Task: estimate the r2SCAN+rVV10 result for Cu2HfTe3 (C2/m).
Answer: average volume per atom 24.0 A^3/atom
In the lab, it shows a volume of 24.42 Å³/atom (diffraction).

Q: What does r2SCANh give for Ge2NiO7Si (P1) (remark: the magnetic order is undecided)?
A: The largest local moment is 1.71 μ_B, the magnetization is 0.00 T and the energy of the lowest non-ferromagnetic order relative to the ferromagnetic state is 0.0 meV per magnetic atom.